First-principles data

Mn₂FeCoO₄ [I-4, tetragonal] / r2SCAN (remark: not the ground state) / magnetic moment: 2.10 μB per atom
Co₇Au₂ [P-31m, trigonal] / vdW-DF-cx / magnetic moment: 1.28 μB per atom
NdAgSeTe [R-3m, rhombohedral] / GAM / magnetic moment: 0.75 μB per atom
IrCo₄ [C2/m, monoclinic], -2.4% strain along [100], no Poisson relaxation / PBEsol / magnetic moment: 1.08 μB per atom
VTe₂ [R3m, rhombohedral], pressurized to 0.5 GPa / HSE06+D3(BJ) / magnetic moment: 0.34 μB per atom
inverse spinel MgFe₂O₄ [Imma, orthorhombic] / r2SCAN / magnetic moment: 0.00 μB per atom; vs experimental value: MgFe2O4 (spinel, Fd-3m): saturation moment per atom 0.157 μB
RaCrF6 [R-3m], on the lattice of RaMoF6 / HSE06 / magnetic moment: 0.25 μB per atom
CuAs₂O₄ [P4₂/mbc, tetragonal], (110) in-plane biaxial strain of +0.75% / r2SCAN+D3(BJ) / magnetic moment: 0.14 μB per atom; vs experimental value: CuAs2O4 (P42/mbc): net moment 0.15 μB/atom (at 1.85 K, by SQUID magnetometry, on randomly oriented crystals)
Eu₂O₂Se [P-3m1, trigonal] / PBEsol / magnetic moment: 2.40 μB per atom
IrMn [P4/mmm], +3.6% shear strain between [110] and [001] / r2SCAN / magnetic moment: 0.00 μB per atom
Co₃Ni₂AgIn₂ [R3m, rhombohedral] / r2SCAN / magnetic moment: 0.78 μB per atom
Al₃Co₄Ag [P3m1, trigonal] / PBEsol / magnetic moment: 0.66 μB per atom
ZrVS₂Se₂ [P-6m2, hexagonal] / vdW-DF-cx / magnetic moment: 0.15 μB per atom
SrCuCrS3 [P21/m], spins parallel / WC / magnetic moment: 0.50 μB per atom
PuNTe [P4/nmm, tetragonal], (001) in-plane biaxial strain of +2% / r2SCAN / magnetic moment: 1.14 μB per atom
MnNi₅ [P-62m, hexagonal], (0001) in-plane biaxial strain of -2.25% / PBEsol / magnetic moment: 0.89 μB per atom
CaMnAsH [P4/nmm, tetragonal], pressurized to 15 GPa / PBEsol / magnetic moment: 0.39 μB per atom
Cd₃MnTe₄ [R3m, rhombohedral], spins antiparallel between neighbouring (10-10) planes / PBEsol / magnetic moment: 0.00 μB per atom
CsErCdTe₃ [Cmcm, orthorhombic], +1.5% strain along [001], no Poisson relaxation / r2SCAN / magnetic moment: 0.50 μB per atom
Cs₂FeBrF₆ [I4/mmm, tetragonal], ferromagnetic / LDA+U / magnetic moment: 0.50 μB per atom
ScMnNS [P4/mmm, tetragonal] / mBEEF / magnetic moment: 1.14 μB per atom
1T-Li₂NiO₂, spin-parallel state / r2SCAN50 / magnetic moment: 0.40 μB per atom
CrGe₂F₆ [P-1, triclinic] / revPBE0 / magnetic moment: 0.44 μB per atom
NbMoRuCo [F-43m] / PBEsol (remark: doubtful) / magnetic moment: 0.13 μB per atom